* Tl2Cu2SnTe4 (Ibam): r²SCAN+rVV10 E_form -0.2 eV per atom
* strontium samarium oxide (Fd-3m): r2SCAN ε(0) 15
* CaSn(BO3)2 (R-3): r²SCANh magnetic moment per atom 0.0 Bohr magnetons per atom
* Th2Zn17-type Y2Fe17: PBEsol average phonon-limited current spin polarization 72 %, maximum spin polarization of the phonon-limited current over all directions 76 %, magnitude of the mean phonon-limited current spin polarization 72 %, minimum eigenvalue of the electron-phonon resistivity tensor ρe-ph at room temperature 147.83 μΩ cm
* β-pentalithium aluminate: r2SCAN V/N 9 Å³/atom; vs measured: volume = 9.35 Å³/atom (diffraction)
* Ti3SiN (Cmcm): r2SCAN Fermi velocity (RMS average) 3.53 10⁵ m/s, plasma frequency along the a axis 4.75 eV, plasma frequency along the b axis 2.16 eV, ωp (E ∥ c) 2.79 eV
* Ca2GaGeN (P21/m): r2SCAN V/N 20 Å³/atom
* CaIrSn2 (Cmcm), (112) surface: r²SCAN+rVV10 vacuum work function 4.0 eV
* CsHoTe2 (R-3m): HSE06 (remark: 4f levels left out) calculated minimum direct band gap 2.68 eV
* V2Al3 (P4/m): r2SCAN density ρ 4.25 g/cm3, energy relative to competing phases 59 meV/atom, DOS(EF) 0.66 per eV per atom
* LHO pyrochlore: r2SCAN E_form -3.9 eV per atom
* barium digermanate (Cmce), temperature: 600, bands: hse06, doping: 19: Boltzmann transport with scattering in proportion to the density of states (r²SCAN's bands fitted to HSE06's, with spin-orbit coupling) Seebeck coefficient at 600 K and an electron concentration of 10¹⁹ cm⁻³ (scattering rate proportional to the DOS) -202 μV/K, Seebeck coefficient at 600 K and a hole concentration of 10¹⁹ cm⁻³ (scattering rate proportional to the DOS) 499 μV/K
* Na7Cd2 (P-3m1), (12-33) surface: r²SCAN+rVV10 vacuum work function 2.8 eV
* NiGa2Se4 (P-3m1), gap: own: r²SCAN, with independent particles layer thickness d (OD = 3, λ = 193 nm) 55 nm, Re(ñ) of the film at 193 nm 2.07, imaginary part of the film's refractive index at 193 nm 1.90
* CuAu-ordered InAlAs2 (P-4m2), temperature: 300, mass of: Al, mass: 69.7: Boltzmann equation in r²SCAN, with Al's mass set to 69.7 share of κ_lat due to interband phonon tunnelling at room temperature (r2SCAN, Boltzmann equation, mass substitution on one element) 0.19 %, r2SCAN BTE 4ph share of heat-carrying phonon scattering at room temperature with mass substitution on one element 10.0 %, phonon mean free path at 50% cumulative lattice thermal conductivity at room temperature (BTE, r2SCAN, one element's mass changed) 202.7 nm, lattice thermal conductivity along the a axis at room temperature from the Boltzmann transport equation in r2SCAN with the atomic mass of one element changed 23.69 W/m·K, b-direction κph at room temperature from the Peierls–Boltzmann equation at the r²SCAN level, with one element assigned a different atomic mass 23.69 W/m·K, phonon thermal conductivity in the c direction at room temperature from the BTE with r2SCAN force constants and one element assigned a different mass 19.21 W/m·K
* Sr3Ge4O12 (Im-3m): r2SCAN shear modulus 117 GPa, E-modulus 290 GPa
* K2SiN2 (Ibam): HSE06 calculated band gap 3.2 eV
* AlB2-type magnesium diboride (0001) surface: r2SCAN vacuum work function 3.6 eV
* NbFeGe (P-62m): r2SCAN E_form -0.3 eV per atom
* GdRu2Al10 (010) surface (Cmcm): r2SCAN vacuum work function 4.6 eV
* TiW3N4 (Pm-3m), (111) surface: r2SCAN (remark: perhaps lowered by a distortion) surface energy per unit area 0.4 J m⁻²
* rutile FeF2 (P42/mnm): r²SCAN+U E_form -2.5 eV per atom; vs measured: formation enthalpy = -705.8 kJ/mol (rutile type, 298 K)
* Ca3SbCl3 (Pm-3m): HSE06 calculated band gap 2.7 eV
* Ti2SnO6 (P-31m): HSE06 calculated minimum direct band gap 4.00 eV